Calculated properties

crystal	symmetry	system	lab value	method	remark	result
AsPt<sub>6</sub>SbTe<sub>2</sub>	R3m	-	-	r²SCAN+D4	-	bulk modulus 79 GPa
C<sub>2</sub>N<sub>4</sub>Zr	Pbcn	-	-	DD-r²SCANH with spin-orbit coupling	-	calculated band gap 4.43 eV
Al<sub>2</sub>InSb<sub>3</sub>	Imm2	(1 3 2) surface plane	-	r²SCAN+rVV10	-	surface energy 0.69 J/m2
TmBO3	R-3c	-	-	HSE06	4f levels left out	calculated least direct gap 7.43 eV
Al<sub>3</sub>CuSb<sub>2</sub>Te<sub>2</sub>	P-4m2	-	-	r²SCAN	-	density 4.70 g/cm³; energy above competing phases 19 meV/atom; cohesive energy 3.38 eV/atom
SrSnSe2	P4/mmm	-	-	r²SCAN	-	density 5.19 g/cm³; cohesive energy 3.91 eV/atom
Br<sub>3</sub>Re	R-3m	(11-23) surface plane	-	r²SCAN	-	surface energy 0.03 J/m2
Cd<sub>4</sub>S<sub>3</sub>Se	P-43m	-	-	r²SCAN+rVV10	-	net moment 0.00 μB/atom
Al<sub>2</sub>Ge<sub>2</sub>Ni<sub>2</sub>O<sub>9</sub>	P-3c1	(10-14) surface plane	-	r²SCAN+U	-	surface energy 1.65 J/m2
Ba<sub>4</sub>Bi<sub>2</sub>N	I4/mmm	-	-	r²SCAN+rVV10	the magnetic order is undecided	net moment 0.10 μB/atom
InLiS<sub>2</sub>	P3m1	-	InLiS2 (Pna21): volume = 22.43 Å³/atom (diffraction)	r²SCAN	-	volume 20.5 Å³/atom
Hg<sub>2</sub>K	Imma	-	-	GGA-PBEsol	-	phonon-limited resistivity at 300 K 44.2 μΩ cm
N<sub>4</sub>Sc<sub>3</sub>Zr	Cmmm	spin-orbit: if heavy	-	r²SCAN	-	resistivity at 300 K of a square wire 8 nm wide in r2SCAN, with any correction for spin-orbit coupling 25.9 μΩ cm
MoO<sub>3</sub>	Ama2	(0 1 0) surface plane	MoO3 (Pnma): ionisation energy = 9.5 eV, electron affinity = 6.4 eV	HSE06, as a correction to r²SCAN	-	ionisation energy by HSE06 9.47 eV; electron affinity by HSE06 6.73 eV
ZrCuSiAs-type LaZnAsO	P4/nmm	-	optical gap = 1.5 eV (direct allowed; weak absorption tail below 3 eV, assigned with bulk data and calculations, optical absorption)	HSE06	-	calculated band gap 1.31 eV
KBa11Ru3OsH24O3F	Pm	-	-	r²SCAN	-	volume 14.6 Å³/atom